Task: estimate the Boltzmann equation in PET-MAD, on a structure that the potential relaxed and DFT didn't result for ordered Hg0.5Cd0.5S [P3m1] (temperature: 300, grain: 20).
Answer: mean lattice thermal conductivity at 300 K by the Boltzmann equation in a learned potential 1.52 W/(m K), lattice thermal conductivity in its best direction at 300 K by the Boltzmann equation in a learned potential 1.69 W/(m K), lattice thermal conductivity in its worst direction at 300 K by the Boltzmann equation in a learned potential 1.18 W/(m K), ratio of the best direction's lattice thermal conductivity to the worst's at 300 K by the Boltzmann equation in a learned potential 1.43, mean lattice thermal conductivity with one isotope of each element at 300 K by the Boltzmann equation in a learned potential 1.54 W/(m K) and mean width of the phonons, as a share of their frequency, at 300 K by the Boltzmann equation in a learned potential 4.90 %

Q: What does Boltzmann equation in PET-MAD, on a structure that the potential relaxed and DFT didn't give for Na5YO4 [Pbca] (temperature: 300)?
A: The mean lattice thermal conductivity at 300 K by the Boltzmann equation in a learned potential is 2.58 W/(m K), the lattice thermal conductivity in its best direction at 300 K by the Boltzmann equation in a learned potential is 2.66 W/(m K), the lattice thermal conductivity in its worst direction at 300 K by the Boltzmann equation in a learned potential is 2.49 W/(m K), the ratio of the best direction's lattice thermal conductivity to the worst's at 300 K by the Boltzmann equation in a learned potential is 1.07, the mean lattice thermal conductivity with one isotope of each element at 300 K by the Boltzmann equation in a learned potential is 2.58 W/(m K) and the mean width of the phonons, as a share of their frequency, at 300 K by the Boltzmann equation in a learned potential is 3.29 %.

Task: estimate the Boltzmann equation in PET-MAD, on a structure that the potential relaxed and DFT didn't result for wurtzite-derived Zn3MoN4 (temperature: 300, grain: 50).
Answer: mean lattice thermal conductivity at 300 K by the Boltzmann equation in a learned potential 38.09 W/(m K), lattice thermal conductivity in its best direction at 300 K by the Boltzmann equation in a learned potential 39.92 W/(m K), lattice thermal conductivity in its worst direction at 300 K by the Boltzmann equation in a learned potential 36.85 W/(m K), ratio of the best direction's lattice thermal conductivity to the worst's at 300 K by the Boltzmann equation in a learned potential 1.08, mean lattice thermal conductivity with one isotope of each element at 300 K by the Boltzmann equation in a learned potential 42.09 W/(m K) and mean width of the phonons, as a share of their frequency, at 300 K by the Boltzmann equation in a learned potential 0.99 %

Q: What does Boltzmann equation in PET-MAD, on a structure that the potential relaxed and DFT didn't give for Sr2Bi2Te5 [P-3m1] (temperature: 300)?
A: The mean lattice thermal conductivity at 300 K by the Boltzmann equation in a learned potential is 1.49 W/(m K), the lattice thermal conductivity in its best direction at 300 K by the Boltzmann equation in a learned potential is 2.06 W/(m K), the mean lattice thermal conductivity with one isotope of each element at 300 K by the Boltzmann equation in a learned potential is 1.50 W/(m K), the mean width of the phonons, as a share of their frequency, at 300 K by the Boltzmann equation in a learned potential is 2.17 %, the share of the lattice thermal conductivity that is tunnelling between modes at 300 K by the Boltzmann equation in a learned potential is 9.05 % and the share of the heat-carrying phonons' scattering that is by four-phonon collisions at 300 K by the Boltzmann equation in a learned potential is 7.5 %.

Task: estimate the Boltzmann equation in PET-OMat, on a structure that the potential relaxed and DFT didn't result for Ce5Nb2O12 [C2/m] (temperature: 300) (remark: without scattering by electrons or spins).
Answer: mean lattice thermal conductivity at 300 K by the Boltzmann equation in a learned potential 3.81 W/(m K), lattice thermal conductivity in its best direction at 300 K by the Boltzmann equation in a learned potential 4.23 W/(m K), lattice thermal conductivity in its worst direction at 300 K by the Boltzmann equation in a learned potential 3.41 W/(m K), ratio of the best direction's lattice thermal conductivity to the worst's at 300 K by the Boltzmann equation in a learned potential 1.24, mean lattice thermal conductivity with one isotope of each element at 300 K by the Boltzmann equation in a learned potential 3.81 W/(m K) and lattice thermal conductivity along a at 300 K by the Boltzmann equation in a learned potential 3.77 W/(m K)

Task: estimate the Boltzmann equation in PET-MAD, on a structure that the potential relaxed and DFT didn't result for Rh2O3 [R-3c] (temperature: 300).
Answer: mean lattice thermal conductivity at 300 K by the Boltzmann equation in a learned potential 62.29 W/(m K), lattice thermal conductivity in its best direction at 300 K by the Boltzmann equation in a learned potential 63.51 W/(m K), lattice thermal conductivity in its worst direction at 300 K by the Boltzmann equation in a learned potential 59.83 W/(m K), ratio of the best direction's lattice thermal conductivity to the worst's at 300 K by the Boltzmann equation in a learned potential 1.06, mean lattice thermal conductivity with one isotope of each element at 300 K by the Boltzmann equation in a learned potential 62.32 W/(m K) and mean width of the phonons, as a share of their frequency, at 300 K by the Boltzmann equation in a learned potential 0.46 %

Task: estimate the Boltzmann equation in PET-MAD, on a structure that the potential relaxed and DFT didn't result for B [R-3m] (temperature: 300).
Answer: mean lattice thermal conductivity at 300 K by the Boltzmann equation in a learned potential 98.67 W/(m K), lattice thermal conductivity in its best direction at 300 K by the Boltzmann equation in a learned potential 112.58 W/(m K), lattice thermal conductivity in its worst direction at 300 K by the Boltzmann equation in a learned potential 91.71 W/(m K), ratio of the best direction's lattice thermal conductivity to the worst's at 300 K by the Boltzmann equation in a learned potential 1.23, mean lattice thermal conductivity with one isotope of each element at 300 K by the Boltzmann equation in a learned potential 111.95 W/(m K) and mean width of the phonons, as a share of their frequency, at 300 K by the Boltzmann equation in a learned potential 0.25 %
Experimentally, B (β-B, R-3m) has a thermal conductivity of 27 W/(m K).

Q: What does Boltzmann equation in PET-MAD, on a structure that the potential relaxed and DFT didn't give for Ag2CdZn3Ga2S8 [P-4] (temperature: 300)?
A: The mean lattice thermal conductivity at 300 K by the Boltzmann equation in a learned potential is 2.45 W/(m K), the lattice thermal conductivity in its best direction at 300 K by the Boltzmann equation in a learned potential is 2.51 W/(m K), the lattice thermal conductivity in its worst direction at 300 K by the Boltzmann equation in a learned potential is 2.31 W/(m K), the ratio of the best direction's lattice thermal conductivity to the worst's at 300 K by the Boltzmann equation in a learned potential is 1.09, the mean lattice thermal conductivity with one isotope of each element at 300 K by the Boltzmann equation in a learned potential is 2.47 W/(m K) and the mean width of the phonons, as a share of their frequency, at 300 K by the Boltzmann equation in a learned potential is 2.07 %.

Q: What does Boltzmann equation in PET-MAD, on a structure that the potential relaxed and DFT didn't give for AgAlTe2 [I-42d] (temperature: 300)?
A: The mean lattice thermal conductivity at 300 K by the Boltzmann equation in a learned potential is 2.40 W/(m K), the lattice thermal conductivity in its best direction at 300 K by the Boltzmann equation in a learned potential is 2.47 W/(m K), the lattice thermal conductivity in its worst direction at 300 K by the Boltzmann equation in a learned potential is 2.26 W/(m K), the ratio of the best direction's lattice thermal conductivity to the worst's at 300 K by the Boltzmann equation in a learned potential is 1.09, the mean lattice thermal conductivity with one isotope of each element at 300 K by the Boltzmann equation in a learned potential is 2.41 W/(m K) and the mean width of the phonons, as a share of their frequency, at 300 K by the Boltzmann equation in a learned potential is 1.80 %.

Q: What does Boltzmann equation in PET-OMAD, on a structure that the potential relaxed and DFT didn't give for Sn5Te6 [R-3m] (temperature: 300) (remark: without scattering by electrons; metallic, and in good metals electrons carry most of the heat; the lattice part leaves out scattering by electrons, so may be too high)?
A: The mean lattice thermal conductivity at 300 K by the Boltzmann equation in a learned potential is 1.82 W/(m K) and the mean lattice thermal conductivity with one isotope of each element at 300 K by the Boltzmann equation in a learned potential is 1.83 W/(m K).

Q: What does Boltzmann equation in PET-MAD, on a structure that the potential relaxed and DFT didn't give for B6As [R-3m] (temperature: 300)?
A: The mean lattice thermal conductivity at 300 K by the Boltzmann equation in a learned potential is 113.88 W/(m K), the lattice thermal conductivity in its best direction at 300 K by the Boltzmann equation in a learned potential is 118.98 W/(m K), the lattice thermal conductivity in its worst direction at 300 K by the Boltzmann equation in a learned potential is 103.68 W/(m K), the ratio of the best direction's lattice thermal conductivity to the worst's at 300 K by the Boltzmann equation in a learned potential is 1.15, the mean lattice thermal conductivity with one isotope of each element at 300 K by the Boltzmann equation in a learned potential is 121.91 W/(m K) and the mean width of the phonons, as a share of their frequency, at 300 K by the Boltzmann equation in a learned potential is 0.20 %.
In the lab, it shows a thermal conductivity of 1.2 W/(cm K) (single crystal, 298 K).

Task: estimate the Boltzmann equation in PET-MAD, on a structure that the potential relaxed and DFT didn't result for Sc3Al5O12 [Ia-3d] (temperature: 300).
Answer: mean lattice thermal conductivity at 300 K by the Boltzmann equation in a learned potential 6.03 W/(m K), lattice thermal conductivity in its best direction at 300 K by the Boltzmann equation in a learned potential 6.03 W/(m K), lattice thermal conductivity in its worst direction at 300 K by the Boltzmann equation in a learned potential 6.03 W/(m K), ratio of the best direction's lattice thermal conductivity to the worst's at 300 K by the Boltzmann equation in a learned potential 1.00, mean lattice thermal conductivity with one isotope of each element at 300 K by the Boltzmann equation in a learned potential 6.03 W/(m K) and mean width of the phonons, as a share of their frequency, at 300 K by the Boltzmann equation in a learned potential 2.20 %

Q: What does Boltzmann equation in PET-MAD, on a structure that the potential relaxed and DFT didn't give for Mg2ScSbO6 [R3] (temperature: 300)?
A: The mean lattice thermal conductivity at 300 K by the Boltzmann equation in a learned potential is 12.39 W/(m K), the lattice thermal conductivity in its best direction at 300 K by the Boltzmann equation in a learned potential is 12.66 W/(m K), the lattice thermal conductivity in its worst direction at 300 K by the Boltzmann equation in a learned potential is 11.85 W/(m K), the ratio of the best direction's lattice thermal conductivity to the worst's at 300 K by the Boltzmann equation in a learned potential is 1.07, the mean lattice thermal conductivity with one isotope of each element at 300 K by the Boltzmann equation in a learned potential is 12.49 W/(m K) and the mean width of the phonons, as a share of their frequency, at 300 K by the Boltzmann equation in a learned potential is 1.12 %.

Task: estimate the Boltzmann equation in PET-MAD, on a structure that the potential relaxed and DFT didn't result for BeAl2SiN4 [Pc] (temperature: 300).
Answer: mean lattice thermal conductivity at 300 K by the Boltzmann equation in a learned potential 107.05 W/(m K), lattice thermal conductivity in its best direction at 300 K by the Boltzmann equation in a learned potential 115.49 W/(m K), lattice thermal conductivity in its worst direction at 300 K by the Boltzmann equation in a learned potential 99.67 W/(m K), ratio of the best direction's lattice thermal conductivity to the worst's at 300 K by the Boltzmann equation in a learned potential 1.16, mean lattice thermal conductivity with one isotope of each element at 300 K by the Boltzmann equation in a learned potential 107.85 W/(m K) and mean width of the phonons, as a share of their frequency, at 300 K by the Boltzmann equation in a learned potential 0.24 %

Q: What does Boltzmann equation in PET-MAD, on a structure that the potential relaxed and DFT didn't give for ZnTiO3 [R3c] (temperature: 300)?
A: The mean lattice thermal conductivity at 300 K by the Boltzmann equation in a learned potential is 5.32 W/(m K), the lattice thermal conductivity in its best direction at 300 K by the Boltzmann equation in a learned potential is 5.58 W/(m K), the lattice thermal conductivity in its worst direction at 300 K by the Boltzmann equation in a learned potential is 5.18 W/(m K), the ratio of the best direction's lattice thermal conductivity to the worst's at 300 K by the Boltzmann equation in a learned potential is 1.08, the mean lattice thermal conductivity with one isotope of each element at 300 K by the Boltzmann equation in a learned potential is 5.37 W/(m K) and the mean width of the phonons, as a share of their frequency, at 300 K by the Boltzmann equation in a learned potential is 3.34 %.

Task: estimate the Boltzmann equation in PET-OMat, on a structure that the potential relaxed and DFT didn't result for Cu11Nb6O26 [P-1] (temperature: 300) (remark: without scattering by spins).
Answer: mean lattice thermal conductivity at 300 K by the Boltzmann equation in a learned potential 1.53 W/(m K), lattice thermal conductivity in its best direction at 300 K by the Boltzmann equation in a learned potential 2.11 W/(m K), lattice thermal conductivity in its worst direction at 300 K by the Boltzmann equation in a learned potential 1.08 W/(m K), ratio of the best direction's lattice thermal conductivity to the worst's at 300 K by the Boltzmann equation in a learned potential 1.96, mean lattice thermal conductivity with one isotope of each element at 300 K by the Boltzmann equation in a learned potential 1.53 W/(m K) and lattice thermal conductivity along a at 300 K by the Boltzmann equation in a learned potential 1.37 W/(m K)

Q: What does Boltzmann equation in PET-MAD, on a structure that the potential relaxed and DFT didn't give for MgSiN2 [Pna21] (temperature: 300)?
A: The mean lattice thermal conductivity at 300 K by the Boltzmann equation in a learned potential is 48.55 W/(m K), the lattice thermal conductivity in its best direction at 300 K by the Boltzmann equation in a learned potential is 49.79 W/(m K), the lattice thermal conductivity in its worst direction at 300 K by the Boltzmann equation in a learned potential is 46.28 W/(m K), the ratio of the best direction's lattice thermal conductivity to the worst's at 300 K by the Boltzmann equation in a learned potential is 1.08, the mean lattice thermal conductivity with one isotope of each element at 300 K by the Boltzmann equation in a learned potential is 50.60 W/(m K) and the mean width of the phonons, as a share of their frequency, at 300 K by the Boltzmann equation in a learned potential is 0.50 %.

Task: estimate the Boltzmann equation in PET-MAD, on a structure that the potential relaxed and DFT didn't result for Cd4BeS5 [I-4] (temperature: 300).
Answer: mean lattice thermal conductivity at 300 K by the Boltzmann equation in a learned potential 5.74 W/(m K), lattice thermal conductivity in its best direction at 300 K by the Boltzmann equation in a learned potential 5.84 W/(m K), lattice thermal conductivity in its worst direction at 300 K by the Boltzmann equation in a learned potential 5.55 W/(m K), ratio of the best direction's lattice thermal conductivity to the worst's at 300 K by the Boltzmann equation in a learned potential 1.05, mean lattice thermal conductivity with one isotope of each element at 300 K by the Boltzmann equation in a learned potential 5.85 W/(m K) and mean width of the phonons, as a share of their frequency, at 300 K by the Boltzmann equation in a learned potential 1.33 %

Q: What does Boltzmann equation in PET-MAD, on a structure that the potential relaxed and DFT didn't give for Bi4CdO9 [P2/c] (temperature: 300)?
A: The mean lattice thermal conductivity at 300 K by the Boltzmann equation in a learned potential is 1.01 W/(m K), the lattice thermal conductivity in its best direction at 300 K by the Boltzmann equation in a learned potential is 1.08 W/(m K), the lattice thermal conductivity in its worst direction at 300 K by the Boltzmann equation in a learned potential is 0.93 W/(m K), the ratio of the best direction's lattice thermal conductivity to the worst's at 300 K by the Boltzmann equation in a learned potential is 1.17, the mean lattice thermal conductivity with one isotope of each element at 300 K by the Boltzmann equation in a learned potential is 1.01 W/(m K) and the mean width of the phonons, as a share of their frequency, at 300 K by the Boltzmann equation in a learned potential is 5.43 %.

Q: What does Boltzmann equation in PET-MAD, on a structure that the potential relaxed and DFT didn't give for spinel ZnGa2O4 [Fd-3m] (temperature: 300)?
A: The mean lattice thermal conductivity at 300 K by the Boltzmann equation in a learned potential is 20.56 W/(m K), the lattice thermal conductivity in its best direction at 300 K by the Boltzmann equation in a learned potential is 20.56 W/(m K), the lattice thermal conductivity in its worst direction at 300 K by the Boltzmann equation in a learned potential is 20.56 W/(m K), the ratio of the best direction's lattice thermal conductivity to the worst's at 300 K by the Boltzmann equation in a learned potential is 1.00, the mean lattice thermal conductivity with one isotope of each element at 300 K by the Boltzmann equation in a learned potential is 20.89 W/(m K) and the mean width of the phonons, as a share of their frequency, at 300 K by the Boltzmann equation in a learned potential is 1.61 %.
In experiments on ZnGa2O4 (Fd-3m), the thermal conductivity is 22.9 W/(m K) (single crystal, 295 K, 2-omega method).

Q: What does Boltzmann equation in PET-OMat, on a structure that the potential relaxed and DFT didn't give for MgNiSi2O6 [C2/c] (temperature: 300) (remark: without scattering by spins)?
A: The mean lattice thermal conductivity at 300 K by the Boltzmann equation in a learned potential is 9.63 W/(m K), the lattice thermal conductivity in its best direction at 300 K by the Boltzmann equation in a learned potential is 14.09 W/(m K), the lattice thermal conductivity in its worst direction at 300 K by the Boltzmann equation in a learned potential is 6.23 W/(m K), the ratio of the best direction's lattice thermal conductivity to the worst's at 300 K by the Boltzmann equation in a learned potential is 2.26, the mean lattice thermal conductivity with one isotope of each element at 300 K by the Boltzmann equation in a learned potential is 9.74 W/(m K) and the lattice thermal conductivity along a at 300 K by the Boltzmann equation in a learned potential is 6.87 W/(m K).

Task: estimate the Boltzmann equation in PET-OMat, on a structure that the potential relaxed and DFT didn't result for AuVO4 [P-1] (temperature: 300).
Answer: mean lattice thermal conductivity at 300 K by the Boltzmann equation in a learned potential 8.15 W/(m K), lattice thermal conductivity in its best direction at 300 K by the Boltzmann equation in a learned potential 11.13 W/(m K), lattice thermal conductivity in its worst direction at 300 K by the Boltzmann equation in a learned potential 3.26 W/(m K), ratio of the best direction's lattice thermal conductivity to the worst's at 300 K by the Boltzmann equation in a learned potential 3.41, mean lattice thermal conductivity with one isotope of each element at 300 K by the Boltzmann equation in a learned potential 8.15 W/(m K) and mean width of the phonons, as a share of their frequency, at 300 K by the Boltzmann equation in a learned potential 2.05 %

Task: estimate the Boltzmann equation in PET-MAD, on a structure that the potential relaxed and DFT didn't result for Li2ZnSnSe4 [I-42m] (temperature: 300).
Answer: mean lattice thermal conductivity at 300 K by the Boltzmann equation in a learned potential 10.36 W/(m K), lattice thermal conductivity in its best direction at 300 K by the Boltzmann equation in a learned potential 12.61 W/(m K), lattice thermal conductivity in its worst direction at 300 K by the Boltzmann equation in a learned potential 5.85 W/(m K), ratio of the best direction's lattice thermal conductivity to the worst's at 300 K by the Boltzmann equation in a learned potential 2.16, mean lattice thermal conductivity with one isotope of each element at 300 K by the Boltzmann equation in a learned potential 10.93 W/(m K) and mean width of the phonons, as a share of their frequency, at 300 K by the Boltzmann equation in a learned potential 1.07 %

Task: estimate the Boltzmann equation in PET-OMat, on a structure that the potential relaxed and DFT didn't result for MgMn2Rh2O8 [Imm2] (temperature: 300, grain: 20) (remark: without scattering by spins).
Answer: mean lattice thermal conductivity at 300 K by the Boltzmann equation in a learned potential 13.67 W/(m K), lattice thermal conductivity in its best direction at 300 K by the Boltzmann equation in a learned potential 17.04 W/(m K), lattice thermal conductivity in its worst direction at 300 K by the Boltzmann equation in a learned potential 10.98 W/(m K), ratio of the best direction's lattice thermal conductivity to the worst's at 300 K by the Boltzmann equation in a learned potential 1.55, mean lattice thermal conductivity with one isotope of each element at 300 K by the Boltzmann equation in a learned potential 13.70 W/(m K) and lattice thermal conductivity along a at 300 K by the Boltzmann equation in a learned potential 17.04 W/(m K)